rev-vdW-DF2 predicts that PbGe2SnTe5 (P3m1) (+1% biaxial strain in the (0001) plane) has a volume of 30 Å³/atom.

GGA-PBEsol gives a sheet of Cr3CoS4Br4 (-1.2% uniaxial strain along a shortest lattice vector) a lattice constant a of 4.538 Å, a lattice constant b of 6.901 Å, a mean distance to the nearest neighbour of 2.342 Å, a height between the outermost atoms of 5.585 Å, a shortest distance from Br to its first shell of neighbours of 2.410 Å and a longest distance from Br to its first shell of neighbours of 2.489 Å.

DFT-LDA gives GeGaSbSe4 (I-4m2, #119) (remark: doubtful: it includes the strain energy of another functional's geometry) a formation energy of -0.2 eV/atom.

GFN1-xTB (tight binding) predicts that Bi2TeSe (P3m1, #156) (under uniaxial strain of -4.5% in the [1-100] direction, other dimensions fixed) has an energy relative to the unstrained cell of 22.22 meV/atom and a uniaxial stress, positive in tension of -5.973 GPa.

HSE06@PBE predicts that HgZnF4 (Cmmm, #65) has a computed band gap of 3.5 eV.

r²SCAN predicts that Nb4TaVC2N4 (Cm, #8) (+1% axial strain in the [100] direction) has a lattice constant a of 5.968 Å, a lattice constant b of 5.664 Å, a lattice constant c of 7.785 Å, a density of 8.791 g/cm³, a mean distance to the nearest neighbour of 2.207 Å and a shortest distance from Ta to its first shell of neighbours of 2.209 Å.

HSE predicts that InYAl2N4 (P-42m, #111) has a computed band gap of 2.5 eV.

PET-OMat-S (machine-learned potential) predicts that A15 Ta3Au (Pm-3n, #223) (+1.5% biaxial strain parallel to (001), zero out-of-plane strain) has an energy relative to the unstrained cell of 10.45 meV/atom and a mean in-plane stress, positive in tension of 5.999 GPa.

MACE-MPA-0+D3(BJ) (machine-learned potential) predicts that Mo2SSe2Te (P3m1) (+0.8% biaxial strain in the (0001) plane) (remark: without LO-TO splitting) has a highest zone-center phonon of 406 cm-1.

WC predicts that BaPbTi2O6 (Amm2) (+1.6% uniaxial strain along [001]) has a computed band gap of 2.4 eV.

GGA-PBE predicts that HfZrNi2Sn2 (R3m, #160) (+4.5% biaxial strain parallel to (11-20), zero out-of-plane strain) has a computed band gap of 0.2 eV.

rigid-ion Morse (force field) gives NiO (Fm-3m) (remark: not the ground state) a longitudinal speed of sound in a polycrystal of 7.184 km/s, a transverse speed of sound in a polycrystal of 4.147 km/s and an elastic Debye temperature of 654.4 K. Measurements on NiO (Fm-3m) find a longitudinal speed of sound of 6.58 km/s (298 K), a transverse speed of sound of 3.68 km/s (293 K) and a Debye temperature of 595 K (NaCl structure, calorimetric).

r²SCAN gives Ti5NbN6 (P-3m1, #164) a volume of 10 Å³/atom.

HSE predicts that Zn3Cu5O8 (P4mm) has a largest spin moment on one atom of 0.745 μB.

r²SCAN gives Li2AuSn (F-43m, #216) (+1.2% (111) biaxial strain) a volume of 17 Å³/atom. Experiment gives unstrained Li2AuSn (F-43m) a volume of 16.68 Å³/atom (diffraction).

GGA-PBEsol gives Nb2VRe (P2/m, #10) (-1% axial strain in the [010] direction) a computed band gap of 0.0 eV.